Within GGA-PBEsol, NbAlCSi (R3m) is found to have an electronic DOS in a window of about ±0.2 eV centered on the Fermi energy of 0.282 states/eV per atom and an average Fermi velocity of 5.864 10⁵ m/s.

Sb$_2$Se$_3$ (Pnma) ((100) in-plane biaxial strain of -0.75%) was studied in PET-OMat-S+D3(BJ) (machine-learned potential), where its elastic strain energy equals 0.670 meV per atom and its average in-plane stress (σ$_{xx}$ + σ$_{yy}$)/2 (tensile > 0) equals -0.566 GPa.

A 2D sheet of NbCrS$_4$ (with the lattice vectors of CrNbSe$_4$) was studied in GGA-PBE, where its electron work function equals 5.9 eV.

K2PdC2 (P-3m1) (-2.25% biaxial strain in the (10-10) plane) was studied in PET-OMAD-S (machine-learned potential), where its elastic strain energy equals 13.17 meV per atom and its average in-plane stress (σ$_{xx}$ + σ$_{yy}$)/2 (tensile > 0) equals -3.851 GPa.

Within GGA-PBE, a sheet of CdMnCl4 (+2.4% biaxial strain in its plane) is found to have a computed energy band gap of 2.0 eV.

Al$_5$Cu$_4$Pt (C2/m) was studied in PET-OMat-S (machine-learned potential), where its lowest zone-center optical phonon frequency (negative if imaginary) equals 89.06 1/cm.

Within revTPSS, MnCdTe$_2$ (Pmmm) (sheared by +1.2% between the [010] and [100] axes) is found to have a net magnetization of 0.0 μB/atom.

ordered Mg$_{0.5}$Zn$_{0.5}$O (Pmn2$_1$) (uniaxial [010] strain of -2%) was studied in rigid-ion Morse (force field), where its lowest zone-center optical phonon frequency (negative if imaginary) equals 117.5 1/cm.

Ti$_5$CN$_4$ (C2/m) was studied in r2SCAN meta-GGA, where its minimum first-shell distance around C equals 2.096 angstrom and its longest C bond length in the first coordination shell equals 2.114 angstrom.

In2V2O3S3 (C2) (no spin) was studied in DFT-LDA, where its electronic DOS in a window of about ±0.4 eV centered on the Fermi energy equals 0.606 states/eV per atom.

Within GGA-PBE, ZnSiN2 (P21/c) (-0.5% biaxial strain in the (001) plane) is found to have a mean atomic volume of 11 Å3/atom.

ordered Sn$_{0.25}$Ge$_{0.75}$Se (Cm) was studied in GGA-PBEsol, where its E$_{form}$ equals -0.3 eV/atom.

ordered MoS0.25Se0.25Te1.5 (Pm, #6) (-0.75% uniaxial strain parallel to [010]) was studied in r2SCAN meta-GGA, where its reciprocal of the direction-averaged inverse hole effective mass equals 1.974 m₀.

Within PBE+D3(BJ), SnZnO$_2$ (P4mm) is found to have an E$_{form}$ of -1.2 eV/atom.

Within MACE-MPA-0 (machine-learned potential), NiPdCo (P3m1) ((11$\bar{2}$0) in-plane biaxial strain of +1.5%) is found to have a mean atomic volume of 13 Å3/atom.

LaSi$_2$TaO$_8$ (I$\bar{4}$m2) (under 7.5 GPa pressure) was studied in r2SCAN meta-GGA, where its lowest zone-center optical phonon frequency (negative if imaginary) equals 32.37 1/cm.

Within GGA-PBE, skutterudite FeSb$_3$ is found to have a lowest zone-center optical phonon frequency (negative if imaginary) of 66.94 1/cm.

In experiments on unstrained AlAs (F-43m), the density is 3.73 g/cm³ (300 K). zinc-blende AlAs (F$\bar{4}$3m) (uniaxial [001] strain of +3%) was studied in GGA-PBE, where its crystallographic density D$_x$ equals 3.550 g/cc, its average nearest-neighbor distance equals 2.493 angstrom, its minimum first-shell distance around Al equals 2.493 angstrom, its longest Al bond length in the first coordination shell equals 2.493 angstrom and its average transverse strain equals -0.910 %.

stishovite (SiO$_2$) (P4$_2$/mnm) was studied in SevenNet-l3i5 (machine-learned potential), where its energy relative to the I$\bar{4}$2d phase equals 199.5 meV per atom.

WSnO$_5$ (I4mm) was studied in r2SCAN meta-GGA (remark: doubtful), where its reciprocal of the direction-averaged inverse hole effective mass equals 1.514 m₀.

A sheet of Al3Se2S was studied in r2SCAN meta-GGA, where its electron affinity equals 3.9 eV.

In experiments on RbCl (Fm-3m), the highest zone-centre phonon is 118 cm⁻¹ (film, far-infrared transmission). rock-salt RbCl (Fm-3m) (at 1.5 GPa) was studied in r2SCAN meta-GGA (remark: without LO-TO splitting), where its highest optical phonon frequency at Γ equals 140 1/cm.

PtIr (R$\bar{3}$m) was studied in MACE-MPA-0 (machine-learned potential), where its lowest zone-center optical phonon frequency (negative if imaginary) equals 88.31 1/cm.

InBSb$_2$ (P3m1) was studied in PET-OMat-S (machine-learned potential), where its mean atomic volume equals 26 Å3/atom.